Calculated properties

indium bismuth arsenide (In4Bi3As) in P-43m by GGA-PBEsol → volume per atom 35.3 A^3/atom
Li4Ag4Sn intermetallic in I4/mmm by r²SCAN+rVV10 → volume per atom 16.7 A^3/atom
AlTa2O6 in Cmmm by r²SCAN0 → volume per atom 10.6 A^3/atom
LiPtIn4 in I4/mcm by r²SCAN → volume per atom 21.1 A^3/atom
Ca5Ag2Bi intermetallic in I4/mcm by r²SCAN → volume per atom 30.5 A^3/atom
strontium titanium oxide (Sr2Ti3O8) in Cmmm by r²SCAN → volume per atom 11.7 A^3/atom
strontium platinum germanide (SrPtGe2) in Immm by r²SCAN → volume per atom 21.1 A^3/atom
barium lanthanum oxide (BaLaO) in P4/nmm by r²SCAN → volume per atom 39.2 A^3/atom
ZnCN2 in I-42d by r²SCAN → volume per atom 13.1 A^3/atom [experiment: volume 13.16 Å³/atom (293 K, diffraction)]
CaAgIn4 in Cmcm by GGA-PBEsol → volume per atom 24.1 A^3/atom
Sn2Mn6CN in P4/mmm by r²SCAN → volume per atom 13.9 A^3/atom
SrTeO4 (strontium tellurate) in Pbcn by HSE → volume per atom 15.4 A^3/atom [experiment: volume 15.40 Å³/atom (295 K, diffraction)]
alpha-MoSi2 in I4/mmm by r²SCAN+rVV10 → volume per atom 13.3 A^3/atom [experiment: volume 13.42 Å³/atom (diffraction)]
gallium tantalum oxide (GaTa3O9) in Pmc2_1 by r²SCANh → volume per atom 12.0 A^3/atom
Ba2GeSe in Cmcm by r²SCAN+rVV10 → volume per atom 35.0 A^3/atom
ZrCu5 intermetallic in F-43m by r²SCAN → volume per atom 13.2 A^3/atom
Cd2Tl2TeO6 in C2/m by HSE → volume per atom 16.8 A^3/atom
InGeAs in Imm2 by r²SCAN+rVV10 → volume per atom 26.3 A^3/atom
TiVTc2 intermetallic in Fm-3m by r²SCAN → volume per atom 14.1 A^3/atom
PbHgS in Cmme by r²SCAN+rVV10 → volume per atom 26.4 A^3/atom
Ta8Mn in I4/mmm by r²SCAN → volume per atom 17.2 A^3/atom
Bi4As3S in Pm by GGA-PBEsol → volume per atom 26.2 A^3/atom
Sc3SiSe2 in C2/c by r²SCAN → volume per atom 20.5 A^3/atom
magnesium niobium oxide (Mg3Nb2O8) in Cmce by r²SCAN+rVV10 → volume per atom 11.8 A^3/atom